## Tl3SbTe3 [R3m]
PBE results
remark: without LO-TO splitting
top zone-centre optical mode: 153 cm^-1

## B2 AgMg [Pm-3m]
r2SCAN results
remark: without LO-TO splitting
top zone-centre optical mode: 206 cm^-1

## Cs2FBr [R-3m], on the lattice of Cs2FCl
vdW-DF-cx results
remark: without LO-TO splitting
top zone-centre optical mode: 175 cm^-1

## PbCaCu2Se4 [P4/mmm]
MACE-MPA-0 (machine-learned potential) results
remark: without LO-TO splitting
top zone-centre optical mode: 200 cm^-1

## θ-CuGa2, +4.5% biaxial strain in the (001) plane, other dimensions held
PET-OMat-S (machine-learned potential) results
remark: without LO-TO splitting
top zone-centre optical mode: 195 cm^-1

## Mg3ZnO4 [Pm-3m], +2% biaxial strain in the (001) plane
rigid-ion Morse (force field) results
remark: without LO-TO splitting
top zone-centre optical mode: 653 cm^-1

## chalcopyrite CuGaSe2 [I-42d], at 2 GPa
r2SCAN results
remark: without LO-TO splitting
top zone-centre optical mode: 255 cm^-1
observed: CuGaSe2 (chalcopyrite, I-42d) at ambient pressure: highest zone-centre phonon 273 cm⁻¹ (single crystal, E mode, Raman)

## potassium tantalum oxide (K3TaO8) [I-42m], -0.75% biaxial strain in the (001) plane
r2SCAN+D3(BJ)-ATM results
remark: without LO-TO splitting
top zone-centre optical mode: 906 cm^-1
observed: unstrained K3TaO8 (I-42m): highest zone-centre phonon 833 cm⁻¹ (powder, room-temperature Raman)

## 1T-TiTe2 [P-3m1]
PBE+D3(BJ) results
remark: without LO-TO splitting
top zone-centre optical mode: 283 cm^-1

## 3R-CuRhO2
PBE results
remark: without LO-TO splitting
top zone-centre optical mode: 655 cm^-1

## wurtzite GaN [P63mc], -2% biaxial strain in the (0001) plane
r2SCAN results
remark: without LO-TO splitting
top zone-centre optical mode: 715 cm^-1
observed: unstrained GaN (P63mc): highest zone-centre phonon 692 cm⁻¹ (300 K, inelastic x-ray scattering)

## zirconium sulfide (ZrS2), two-dimensional crystal
LDA results
remark: without LO-TO splitting
top zone-centre optical mode: 345 cm^-1

## Ni4GeSi3 [Pm]
PET-OMat-S (machine-learned potential) results
remark: without LO-TO splitting
top zone-centre optical mode: 393 cm^-1

## copper tin phosphide (CuSnP2) [I-42d]
PBEsol results
remark: without LO-TO splitting
top zone-centre optical mode: 336 cm^-1

## RbNaGeAs2 [Ima2]
PET-OMat-S (machine-learned potential) results
remark: without LO-TO splitting
top zone-centre optical mode: 257 cm^-1

## GeBi2Te4 [R-3m], at 8 GPa
GFN1-xTB (tight binding) results
remark: without LO-TO splitting
top zone-centre optical mode: 191 cm^-1
observed: GeBi2Te4 (R-3m) at ambient pressure: highest zone-centre phonon 159.8 cm⁻¹ (single crystal, 4 K, Raman scattering)